Simulation summary

- PtSi3P2 (P1): r²SCAN formation energy -0.46 eV per atom
- RuMn4W5 (P4/mmm): r²SCAN modulus of rigidity 59 GPa, Young's modulus 161 GPa
- CaLiP3O9 (P-1): HSE theoretical energy gap 7.80 eV
- CsCl-type RuSi (Pm-3m): r²SCAN theoretical energy gap 0.00 eV [experiment: RuSi (P213): band gap = 0.31 eV (activated resistivity)]